Simulation summary

According to rev-vdW-DF2, AgCu<sub>2</sub>Sn (P-6m2) (remark: doubtful: it includes the strain energy of another functional's geometry) has a formation enthalpy of 0.2 eV per atom. At the PBE level, SnPbGe<sub>2</sub>Si<sub>16</sub> (Pm) shows a formation enthalpy of 0.1 eV per atom. At the PBE level, ordered Sc<sub>0.5</sub>In<sub>0.25</sub>Ga<sub>0.125</sub>Al<sub>0.125</sub>N (Cm) (remark: doubtful: it includes the strain energy of another functional's geometry) shows a formation enthalpy of -1.0 eV per atom. At the PET-OMAD-S+D3(BJ) (machine-learned potential) level, YScAlN<sub>3</sub> (P3m1) shows a formation enthalpy of -1.8 eV per atom. At the PBEsol level, a sheet of Al<sub>3</sub>In<sub>2</sub>GaSe<sub>6</sub> (remark: doubtful: it includes the strain energy of another functional's geometry) shows a formation enthalpy of -0.6 eV per atom. At the PBE+D3(BJ) level, SbI<sub>3</sub>Cl<sub>3</sub>F<sub>5</sub> (P1) shows a formation enthalpy of -1.2 eV per atom. At the AM05 level, WMoGe2Si2 (C2/m) (remark: doubtful: it includes the strain energy of another functional's geometry) shows a formation enthalpy of -0.3 eV per atom. According to PBE+D4, ordered HgS<sub>0.5</sub>Se<sub>0.5</sub> (P3m1) (remark: doubtful: it includes the strain energy of another functional's geometry) has a formation enthalpy of -0.2 eV per atom. According to PBEsol, RuCoPt3Al5 (Amm2) (remark: doubtful: it includes the strain energy of another functional's geometry) has a formation enthalpy of -0.8 eV per atom. At the PBE+rVV10L level, CrB-type CaSi (remark: doubtful: it includes the strain energy of another functional's geometry) shows a formation enthalpy of -0.6 eV per atom. In experiments on CaSi (Cmcm), the formation enthalpy is -99.21 kJ/mol (powder, 298 K, Knudsen effusion mass spectrometry and microbalance). According to PET-MAD-S 1.6 (machine-learned potential), ordered Al<sub>0.75</sub>In<sub>0.25</sub>As (P-43m) has a formation enthalpy of -0.5 eV per atom. According to optB86b-vdW, MoW<sub>2</sub>C<sub>3</sub> (R32) has a formation enthalpy of -0.2 eV per atom. At the r2SCAN+D3(BJ) level, Li<sub>2</sub>VAlO<sub>4</sub> (Pmmn) (remark: doubtful: it includes the strain energy of another functional's geometry) shows a formation enthalpy of -2.7 eV per atom. At the PBEsol level, zircon-type HfSiO<sub>4</sub> shows a formation enthalpy of -3.3 eV per atom. When it is measured, the formation enthalpy is -2050 kJ/mol (powder, 298 K, drop solution calorimetry). At the PBE+D3 level, Al3InSb2As2 (Cmm2) shows a formation enthalpy of -0.3 eV per atom. At the vdW-DF level, AuAg (R-3m) shows a formation enthalpy of 0.0 eV per atom. When Ag0.5Au0.5 (alloy, Fm-3m) is measured, the formation enthalpy is -0.95 kcal/mol (solid solution). According to SevenNet-l3i5+D3(BJ) (machine-learned potential), GaAlO<sub>3</sub> (R3c) has a formation enthalpy of -2.5 eV per atom. At the PBE+D3(BJ) level, WVS3Te (Pmn2_1) shows a formation enthalpy of -0.7 eV per atom. At the SevenNet-0 (machine-learned potential) level, Ca4BiSbO (Cmcm) shows a formation enthalpy of -1.6 eV per atom. At the MACE-MPA-0+D3(BJ) (machine-learned potential) level, hexagonal Na<sub>3</sub>Sb shows a formation enthalpy of -0.4 eV per atom. Experimentally, it has a formation enthalpy of -0.52 eV/atom. According to rev-vdW-DF2, CoPI (Pca2<sub>1</sub>) has a formation enthalpy of -0.2 eV per atom. According to PBE, TiGeSi (F222) has a formation enthalpy of -0.5 eV per atom. According to PET-MAD-S 1.6 (machine-learned potential), Zn2Cd2Se2STe (Pmm2) has a formation enthalpy of -0.8 eV per atom. At the PBE+D3(BJ) level, Mo<sub>3</sub>SSe<sub>5</sub> (Cm) shows a formation enthalpy of -0.7 eV per atom. At the WC level, a sheet of α-PtO2 (P-3m1) (1 layer) (remark: doubtful: it includes the strain energy of another functional's geometry) shows a formation enthalpy of -0.5 eV per atom. According to PBEsol, Fe2PtNi (Pmmm) has a formation enthalpy of -0.1 eV per atom. At the rev-vdW-DF2 level, a sheet of Cr<sub>2</sub>O<sub>5</sub> (Pmmn) (1 layer) (remark: doubtful) shows a formation enthalpy of -1.8 eV per atom. According to PBEsol, SrLa<sub>2</sub>O<sub>4</sub> (Cmcm) (remark: doubtful: it includes the strain energy of another functional's geometry) has a formation enthalpy of -3.2 eV per atom. According to PW91, Ba<sub>2</sub>YNbO<sub>6</sub> (Fm-3m) (remark: doubtful: it includes the strain energy of another functional's geometry) has a formation enthalpy of -3.3 eV per atom. According to PET-OMat-S+D3(BJ) (machine-learned potential), Zr<sub>3</sub>Si<sub>2</sub>GeN<sub>8</sub> (C2) has a formation enthalpy of -1.2 eV per atom. According to LDA, HfGeSnSiO<sub>8</sub> (I-4m2) (remark: doubtful: it includes the strain energy of another functional's geometry) has a formation enthalpy of -2.6 eV per atom. At the PET-MAD-S 1.6 (machine-learned potential) level, ordered InAs<sub>0.6</sub>Sb<sub>0.4</sub> (Cm) shows a formation enthalpy of -0.3 eV per atom.